Within r²SCAN, RaCuMn2O6 (Cm) is found to have a largest site-resolved magnetic moment of 2.49 Bohr magnetons, a volume magnetization μ_0M of 0.00 T and a magnetic energy difference ΔE = E_other − E_FM (lowest-energy other order) of -16 meV per magnetic atom. Within r2SCAN+rVV10, Gd2O2IBr (P4mm) is found to have a largest site-resolved magnetic moment of 6.85 Bohr magnetons, a volume magnetization μ_0M of 0.00 T and a magnetic energy difference ΔE = E_other − E_FM (lowest-energy other order) of -5 meV per magnetic atom. Within rev-vdW-DF2, TiSCl (P-3m1) (remark: the magnetic order is undecided) is found to have a largest site-resolved magnetic moment of 0.59 Bohr magnetons, a volume magnetization μ_0M of 0.17 T, a modulus of the electron spin polarization P(E_F) of 44 % and a magnetic energy difference ΔE = E_other − E_FM (lowest-energy other order) of 0.0 meV per magnetic atom. FeSnO3(OH) (Pmc21) was studied in r2SCAN+U, where its largest site-resolved magnetic moment equals 3.97 Bohr magnetons, its volume magnetization μ_0M equals 0.00 T and its magnetic energy difference ΔE = E_other − E_FM (lowest-energy other order) equals -16 meV per magnetic atom. MgFeInS4 (Imma) was studied in r²SCAN, where its largest site-resolved magnetic moment equals 3.61 Bohr magnetons, its volume magnetization μ_0M equals 0.00 T and its magnetic energy difference ΔE = E_other − E_FM (lowest-energy other order) equals -91 meV per magnetic atom. Within r²SCAN, InVI3 (R3c) is found to have a largest site-resolved magnetic moment of 2.68 Bohr magnetons, a volume magnetization μ_0M of 0.00 T and a magnetic energy difference ΔE = E_other − E_FM (lowest-energy other order) of -6 meV per magnetic atom. Within r²SCAN, CsCoScTe3 (Cmcm) is found to have a largest site-resolved magnetic moment of 2.22 Bohr magnetons, a volume magnetization μ_0M of 0.00 T and a magnetic energy difference ΔE = E_other − E_FM (lowest-energy other order) of -77 meV per magnetic atom. inverse trirutile Mn2TeO6 (P42/mnm) was studied in r²SCAN, where its largest site-resolved magnetic moment equals 3.32 Bohr magnetons, its volume magnetization μ_0M equals 0.00 T and its magnetic energy difference ΔE = E_other − E_FM (lowest-energy other order) equals -38.9 meV per magnetic atom. CoV2O4 (Fd-3m) was studied in r²SCAN, where its largest site-resolved magnetic moment equals 2.35 Bohr magnetons, its volume magnetization μ_0M equals 0.16 T, its modulus of the electron spin polarization P(E_F) equals 100 % and its magnetic energy difference ΔE = E_other − E_FM (lowest-energy other order) equals -105 meV per magnetic atom. In the lab, it shows an ordered moment of 3.05 μB (spinel, ferrimagnetic, for Co, 5 K, neutron diffraction) and a saturation moment per atom of 0.19 μB (spinel). Within r²SCAN, EuTiO3Cl (C2/m) (remark: the magnetic order is undecided) is found to have a largest site-resolved magnetic moment of 5.92 Bohr magnetons, a volume magnetization μ_0M of 0.76 T and a magnetic energy difference ΔE = E_other − E_FM (lowest-energy other order) of 0.0 meV per magnetic atom. manganese(IV) selenite (Mn(SeO3)2) (Pa-3) was studied in r²SCAN, where its largest site-resolved magnetic moment equals 2.47 Bohr magnetons, its volume magnetization μ_0M equals 0.00 T and its magnetic energy difference ΔE = E_other − E_FM (lowest-energy other order) equals -10 meV per magnetic atom. Within r²SCAN, YRh2O6 (P-31m) (remark: the magnetic order is undecided) is found to have a largest site-resolved magnetic moment of 0.68 Bohr magnetons, a volume magnetization μ_0M of 0.00 T and a magnetic energy difference ΔE = E_other − E_FM (lowest-energy other order) of -1 meV per magnetic atom. Within r²SCAN, MnNi2Pt (P4/mmm) is found to have a largest site-resolved magnetic moment of 3.73 Bohr magnetons, a volume magnetization μ_0M of 1.26 T and a modulus of the electron spin polarization P(E_F) of 16 %. NaCr2F6 (P21) was studied in r2SCAN+U, where its largest site-resolved magnetic moment equals 3.03 Bohr magnetons, its volume magnetization μ_0M equals 0.00 T and its magnetic energy difference ΔE = E_other − E_FM (lowest-energy other order) equals -3 meV per magnetic atom. Within r2SCAN+rVV10, BiCmCl6 (P-3) (remark: the magnetic order is undecided) is found to have a largest site-resolved magnetic moment of 6.77 Bohr magnetons, a volume magnetization μ_0M of 0.41 T and a magnetic energy difference ΔE = E_other − E_FM (lowest-energy other order) of 0.0 meV per magnetic atom. LiMnP (Pnma) was studied in r2SCAN+rVV10, where its largest site-resolved magnetic moment equals 3.95 Bohr magnetons, its volume magnetization μ_0M equals 0.00 T and its magnetic energy difference ΔE = E_other − E_FM (lowest-energy other order) equals -353 meV per magnetic atom.